First-principles data

At the PBEsol level, a neutral Te vacancy (site 2 of 2) in Cd3S2Te (Cm) (36-atom cell) shows a computed width of the largest electronic gap close to EF of 0.927 eV and a computed energy gap between occupied and unoccupied states of 0.927 eV.

According to HSE06, Y2SSe2 (Cmcm) has a computed width of the largest electronic gap close to EF of 1.304 eV and a computed energy gap between occupied and unoccupied states of 1.304 eV.

At the evGW0@PBEsol level, a Sn(Ti) center in n = 2 Ruddlesden–Popper Ti2Sr3O7 (1 in 8) shows a computed width of the largest electronic gap close to EF of 4.163 eV and a computed energy gap between occupied and unoccupied states of 4.163 eV. In experiments on undoped Ti2Sr3O7 (I4/mmm), the optical gap is 3.22 eV (taken as an indirect gap, at an unstated temperature, by photocurrent spectroscopy).

At the GW (G0W0 from r2SCAN) level, ZrS2I2 (P-1) shows a computed width of the largest electronic gap close to EF of 2.454 eV and a computed energy gap between occupied and unoccupied states of 2.454 eV.

According to RS-DDH, a neutral Sb-on-Ga antisite (site 4 of 6) in Ga6P4AsSb (Pm) (24-atom cell) has a computed width of the largest electronic gap close to EF of 0.332 eV and a computed energy gap between occupied and unoccupied states of 0.332 eV.

At the LDA level, a Cl(In)× center in InMgCl3 (Pm-3m) (40-atom cell) (remark: doubtful: the cell's symmetry or starting geometry may have kept it from a lower structure) shows a computed width of the largest electronic gap close to EF of 3.289 eV and a computed energy gap between occupied and unoccupied states of 0.000 eV.

At the HSE06 level, a Sr(K) center in AlKRbF5 (Pmmm) (1 in 4) shows a computed width of the largest electronic gap close to EF of 8.123 eV and a computed energy gap between occupied and unoccupied states of 0.000 eV.

According to HSE06, a Te(As) center (site 3 of 3) in Al2PAs (Pmm2) (1 in 6) has a computed width of the largest electronic gap close to EF of 1.434 eV and a computed energy gap between occupied and unoccupied states of 0.000 eV.

According to HSE06, TiHfV4O10 (Amm2) has a computed width of the largest electronic gap close to EF of 2.148 eV, a computed energy gap between occupied and unoccupied states of 2.148 eV and a maximum site-projected spin moment of 1.646 μ_B.

At the PBEsol level, a Cr(V) center in VCa3N3 (Cmcm) (1 in 4) (remark: doubtful) shows a computed width of the largest electronic gap close to EF of 0.283 eV.

According to r2SCAN+rVV10, Bi substituting for Pb (site 3 of 4) in Pb8S6SeTe (P2/m) (1 in 16) has a computed width of the largest electronic gap close to EF of 0.341 eV and a computed energy gap between occupied and unoccupied states of 0.000 eV.

At the SOGGA11-X level, a Ga(As)× center in Ga4N3As (Pm) (32-atom cell) shows a computed width of the largest electronic gap close to EF of 2.689 eV and a computed energy gap between occupied and unoccupied states of 2.689 eV.

At the HSE06 level, a Nb(Sn) center (site 1 of 3) in Sn3HfO8 (Cm) (1 in 9) (remark: doubtful: a missing or small moment may come from starting with too little spin, or none) shows a computed width of the largest electronic gap close to EF of 4.067 eV and a computed energy gap between occupied and unoccupied states of 0.000 eV.

At the r2SCAN level, SnZrS3Se (Imm2) shows a computed width of the largest electronic gap close to EF of 0.295 eV and a computed energy gap between occupied and unoccupied states of 0.295 eV.

According to CAM-B3LYP, CaSnO3 (R-3) has a computed width of the largest electronic gap close to EF of 7.894 eV and a computed energy gap between occupied and unoccupied states of 7.894 eV. In experiments on it, the band gap is 4.4 eV (powder, optical absorption).

At the DD-RSH-CAM level, Zn substituting for Mn in Rb2NaMnF6 (I4/mmm) (1 in 4) (remark: doubtful) shows a computed width of the largest electronic gap close to EF of 4.677 eV.

At the BEEF-vdW level, a Se(O) center (site 2 of 3) in PtSrBaO3 (C2/m) (1 in 18) shows a computed width of the largest electronic gap close to EF of 0.667 eV and a computed energy gap between occupied and unoccupied states of 0.667 eV.

According to DSH, zinc-blende indium monophosphide has a computed width of the largest electronic gap close to EF of 1.319 eV and a computed energy gap between occupied and unoccupied states of 1.319 eV. When InP (F-43m) is measured, the band gap is 1.35 eV (cubic (-43m)).

According to DD-RSH-CAM, AlGaB2As4 (Amm2) has a computed width of the largest electronic gap close to EF of 1.227 eV and a computed energy gap between occupied and unoccupied states of 1.227 eV.

At the PBEsol level, a V(S)× center (site 3 of 3) in a sheet of MoWS3Se (36-atom cell) shows a computed width of the largest electronic gap close to EF of 1.196 eV and a computed energy gap between occupied and unoccupied states of 1.196 eV.

According to HSE06, a He(i)× center in alpha-uranic oxide (P-3m1) (36-atom cell) has a computed width of the largest electronic gap close to EF of 3.058 eV and a computed energy gap between occupied and unoccupied states of 3.058 eV. Experimentally, UO3 (P-3m1) has a band gap of 2.26 eV (film, UV-vis spectroscopy).

At the DD-RSH-CAM level, Na substituting for K in KHS (R3m) (1 in 12) shows a computed width of the largest electronic gap close to EF of 6.205 eV and a computed energy gap between occupied and unoccupied states of 6.205 eV.

At the MS0 level, an As(P) center (site 1 of 2) in BaGe7P12 (R-3) (1 in 24) shows a computed width of the largest electronic gap close to EF of 1.425 eV and a computed energy gap between occupied and unoccupied states of 1.425 eV. Experimentally, undoped BaGe7P12 (R-3) has a band gap of 1.6 eV (powder, diffuse reflectance).

At the AM05 level, Pb6S5Se (Pmmm) shows a computed width of the largest electronic gap close to EF of 0.368 eV and a computed energy gap between occupied and unoccupied states of 0.368 eV.

According to r2SCAN, a V(Mn)× center in SnMn2F6 (P-31m) (27-atom cell) has a computed width of the largest electronic gap close to EF of 1.585 eV and a computed energy gap between occupied and unoccupied states of 1.585 eV.

At the PBEsol level, an Au(Pb) center (site 1 of 4) in Pb7S5Se2 (P-1) (1 in 14) shows a computed width of the largest electronic gap close to EF of 0.230 eV and a computed energy gap between occupied and unoccupied states of 0.000 eV.

According to HSE06, an O(F) center (site 2 of 4) in Fe2BaF8 (C2) (1 in 24) has a computed width of the largest electronic gap close to EF of 3.955 eV, a computed energy gap between occupied and unoccupied states of 3.955 eV, a net spin magnetization integrated over the cell of 1 μ_B and a maximum site-projected spin moment of 4.227 μ_B.

At the vdW-DF3-opt2 level, a neutral Al vacancy (site 3 of 3) in InGa2Al3P6 (P3m1) (48-atom cell) shows a computed width of the largest electronic gap close to EF of 0.818 eV and a computed energy gap between occupied and unoccupied states of 0.000 eV.

According to r2SCAN, a Se(S)× center (site 3 of 7) in HgCd7S7Se (R3m) (48-atom cell) has a computed width of the largest electronic gap close to EF of 0.629 eV and a computed energy gap between occupied and unoccupied states of 0.629 eV.

According to HSE06, a Te(Br) center in a sheet of CaOBr (1 in 8) (remark: doubtful: two programs disagree under PBEsol) has a computed width of the largest electronic gap close to EF of 1.464 eV.

According to PBEsol, a Cu(In) center in monoclinic indium orthoniobate (25% Cu) has a computed width of the largest electronic gap close to EF of 2.324 eV and a computed energy gap between occupied and unoccupied states of 0.441 eV.

At the HISS level, a Br(Cl) center in Cs2NaBiCl6 (caesium sodium bismuth chloride) (Fm-3m) (1 in 18) shows a computed width of the largest electronic gap close to EF of 5.006 eV and a computed energy gap between occupied and unoccupied states of 5.006 eV. In experiments on undoped Cs2NaBiCl6 (Fm-3m), the optical gap is 3.1 eV (powder, diffuse reflectance).